Crystal; Symmetry; System; Method; Result; measured
Zr5VN6; C2/m; -; PBEsol; net moment 0.12 μB per atom; -
H4MgZnO4; C2/m; uniaxially strained by +1.5% along [010]; PBE+D3(BJ); volume 8.1 Å³ per atom; -
AuAsPF; P3m1; lattice fixed to that of AuSbPF; PBE+D3(BJ); "density of states within about 0.2 eV of the Fermi level 0.643 states/eV per atom; mean Fermi velocity 3.306 10⁵ m/s"; -
cubic BaSnO3; Pm-3m; -; r2SCAN; energy of formation -2.50 eV per atom; -
PtNi3Si4; Pm; -; PBEsol; volume 12.6 Å³ per atom; -
Na2ScCoF7; C2/m; -; r2SCAN; largest spin moment on one atom 2.750 μB; -
InGaSSe; P3m1; under biaxial strain of +2.4% in the (0001) plane; PBE+D3(BJ); "energy relative to the unstrained cell 8.269 meV/atom; mean in-plane stress, positive in tension 2.084 GPa"; -
BBiO4; I-4; -; PET-OMat-S (machine-learned potential); "shear modulus (Hill average) 15.64 GPa; Young's modulus (Hill average) 39.16 GPa; elastic constant C11 59.24 GPa; elastic constant C12 1.29 GPa; elastic constant C13 21.03 GPa; elastic constant C33 32.80 GPa"; -
Mg2SiO4 (magnesium orthosilicate); I4/mmm; -; HSE06; calculated smallest direct gap 5.929 eV; Mg2SiO4 (forsterite, Pnma): band gap 8.4 eV (single crystal)
Al4NPAs2; P-42m; -; PET-OMat-S (machine-learned potential); volume 18.8 Å³ per atom; -
TiRuO3; R3c; +1% uniaxial strain along [0001]; MACE-MPA-0 (machine-learned potential); volume 10.4 Å³ per atom; -
Mg5Se2Te3; I-4m2; -; PET-OMAD-S+D3(BJ) (machine-learned potential); "elastic constant C44 15.30 GPa; Poisson's ratio (Hill average) 0.384; longitudinal speed of sound in a polycrystal 3.892 km/s; transverse speed of sound in a polycrystal 1.687 km/s; elastic Debye temperature 184.3 K"; -
CdHgSeTe; Pmm2; -2% biaxial strain in the (001) plane; PBE; "lattice constant a 4.457 Å; lattice constant b 4.464 Å; lattice constant c 6.579 Å; density 6.591 g/cm³; mean distance to the nearest neighbour 2.736 Å; shortest distance from Te to its first shell of neighbours 2.827 Å"; -
ZrGa2-type TiAl2; -; -; EAM (force field); volume 17.1 Å³ per atom; volume 16.09 Å³/atom (diffraction)
Ga2InN3; P-3m1; uniaxially strained by -2% along [11-20]; GFN1-xTB (tight binding); volume 11.9 Å³ per atom; -
AuSn8Sb; C222; under biaxial strain of +3% in the (100) plane; PET-OMAD-S (machine-learned potential); volume 27.2 Å³ per atom; -